compound	symmetry	theory	heat of formation [eV/atom]	measured
orthorhombic CrTi₂	Cmcm	r²SCAN	0.1	-
tetragonal LaPSc	I4/mmm	r²SCAN	-1.2	-
monoclinic FeH₂I₅	P2₁/m	r2SCAN+U+rVV10	-0.1	-
trigonal CoRh₂	P3̄m1	r²SCAN	0.0	-
rhombohedral Al₂Ga₂Ni₃	R3̄m	r²SCAN	-0.5	-
orthorhombic Ba₂Ga	Pnma	r²SCAN	-0.3	-
orthorhombic HgRbTe₃Tm	Cmcm	r2SCAN+rVV10	-1.1	-
hexagonal CsHoS₂	P6₃/mmc	r2SCAN+rVV10	-2.2	-
triclinic C₈H₄FN₃O₃	P1̄	r2SCAN+rVV10	-0.3	-
trigonal Cd₂Cl₉K₃Sr	P3̄m1	r2SCAN+rVV10	-2.0	-
Fe2Al	P-3m1	r²SCAN	-0.2	-
triclinic Ag₂F₆NiPd	P1̄	r2SCAN+U	-1.6	-
Tb2Co3Ga9	Cmcm	r²SCAN	-0.5	-
NbOICl2	C2	r2SCAN+rVV10	-1.7	-
orthorhombic AlInS₅Sr₂	Cmc2₁	r²SCAN	-1.7	-
hexagonal Au₂In₃IrY₃	P6̄2m	r²SCAN	-0.9	-
monoclinic AcBiCs₂Se₄	P2/m	r2SCAN+rVV10	-1.5	-
monoclinic I₄LiTi	P2/m	r2SCAN+U+rVV10	-1.1	-
hexagonal AuMgZr	P6̄2m	r²SCAN	-0.5	-
LaYbOs2Si2	P4mm	r²SCAN	-0.7	-
triclinic Li₆O₇Pb₂	P1̄	r²SCAN	-1.7	-
triclinic Br₈LaMnTl₂	P1̄	r2SCAN+U+rVV10	-1.3	-
Sr2Cu(SeO3)2Cl2	P21/c	r2SCAN+U	-1.8	-
hexagonal Co₃RuTa₂	P6₃/mmc	r²SCAN	-0.1	-
triclinic C₈H₂₀BiCuI₅N	P1̄	r2SCAN+rVV10	-0.2	-
CrVO4-type indium(III) phosphate	-	r²SCAN	-2.2	-
tetragonal Ag₃AuBa₂Ga₄	P4̄m2	r²SCAN	-0.4	-
monoclinic Ge₂Mg₂Pt	C2/m	r²SCAN	-0.5	-
delta-GeS2	I41/acd	r2SCAN+rVV10	-0.4	GeS2 (P21/c): formation enthalpy -125 kJ/mol (at 298 K, by fluorine bomb calorimetry)
orthorhombic Al₃GaSc₂	Pmm2	r²SCAN	-0.5	-
tetragonal Mn₂P₂Ra	I4/mmm	r²SCAN	-1.0	-
Ti5FeSn3	Pbcm	r²SCAN	-0.4	-